Compound & Space group & System & Theory & Result & experimental value \\
\hline
cotunnite-type SnCl2 & Pnma & (001) surface & r2SCAN+rVV10 & ionization potential 6.6 eV & SnCl2 (Pnma): ionisation energy 6.6 eV (film, UPS) \\
HfBaSe$_3$ & Pnma & - & r2SCAN+rVV10 & crystal density 6.78 g/cc; energy relative to competing phases -32 meV per atom; E$_{coh}$ per atom 5.35 eV/atom & - \\
ordered InAs$_{0.25}$P$_{0.75}$ & Pmn2$_1$ & - & r2SCAN+rVV10 & V/N 26 Å^3/atom & - \\
MgCs$_2$Br$_2$Cl$_2$ & I4/mmm & - & r2SCAN & B$_0$ 18 GPa & - \\